[r2SCAN] HfTaCN in P3m1: formation enthalpy = -1.2 eV atom⁻¹
[PBEsol] Zr3CN in R3m: lattice parameter a = 3.286 angstrom, lattice parameter c = 23.60 angstrom, density ρ = 6.764 g/cm³, mean NN distance = 2.261 angstrom
[LDA] BN in Fmm2, (010) in-plane biaxial strain of -0.5%: E_strained − E_unstrained = 1.557 meV/atom, average in-plane stress (tensile positive) = -5.753 GPa
[PBEsol] Hf2Pd in I4/mmm, (001) in-plane biaxial strain of +0.5%: ρ(300 K) = 15 μΩ cm
[WC] TiZr2N3 in P-3m1 (remark: doubtful: it includes the strain energy of another functional's geometry): formation enthalpy = -2.1 eV atom⁻¹
[r2SCAN] Pt7Sb in Fm-3m: ρ(300 K) = 58 μΩ cm
[PBE] LuNi2 Laves phase in Fd-3m: density of states within about 0.2 eV of the Fermi energy = 0.668 states/eV per atom
[PBE] hexagonal WC in P-6m2, (0001) in-plane biaxial strain of +3%: lowest optical phonon frequency at Γ (imaginary shown as negative) = 528.1 cm-1
[PBEsol] antifluorite Na2Te: C44 = 12.24 GPa, ν_VRH = 0.260, longitudinal acoustic velocity (polycrystalline average) = 3.434 km s⁻¹, transverse sound velocity v_t of the polycrystalline aggregate = 1.956 km s⁻¹, elastic Debye temperature θ_D = 204.3 K
[PBEsol] shandite-type Ni3Sn2S2, external pressure of 5 GPa: ρ(300 K) = 33 μΩ cm [measured: Ni3Sn2S2 (R-3m) at ambient pressure: resistivity = 40 μΩ cm (polycrystal, 98% dense, 300 K, Linseis LSR3-800)]
[PBEsol] alpha-MgH2 in P42/mnm, at 7.5 GPa: atomic volume = 9 Å3/atom [measured: MgH2 (P42/mnm) at ambient pressure: volume = 10.27 Å³/atom (diffraction)]
[PBEsol] NbTaW2 in P4/mmm: atomic volume = 16 Å3/atom